Crystal  Space group  Case  measured  Theory  Remark  Result
Ga4B3P7  Cm  +1.5% uniaxial strain along [001]  -  HSE06@PBE  -  calculated band gap 1.38 eV
Pb2SnTiO6  Pmm2  +2.25% shear strain between [100] and [010]  -  GGA-PBE  -  mean electron mass 0.82 electron masses
hexagonal Hf2N2S  P63/mmc, no. 194  -  -  PET-OMAD-S (machine-learned potential)  without LO-TO splitting  top optical phonon 618 cm⁻¹
gray antimony (Sb)  -  -  volume 30.20 Å³/atom (diffraction)  r²SCAN  -  volume 31.6 Å³ per atom